First-principles data

[r2SCAN meta-GGA] GeRh2Ti (I4/mmm): theoretical density = 9.62 g/cm³, energy relative to competing phases = -25 meV per atom, E_coh = 5.69 eV/atom, electronic density of states at the Fermi level N(EF) = 0.28 per eV per atom
[r2SCAN+rVV10] Os2Pr (Fd-3m), (100)-oriented surface: surface formation energy = 2.09 J/m²
[r2SCAN meta-GGA] tetragonal WSi2 (I4/mmm): volume = 13.4 A^3/atom [measured: volume = 13.48 Å³/atom (diffraction)]
[r2SCAN+rVV10] TlHo3(AsO4)4 (P-4m2), (100) surface (remark: 4f levels left out): semilocal ionization energy = 8.28 eV, depth of the conduction band minimum below the vacuum level in semilocal DFT = 5.56 eV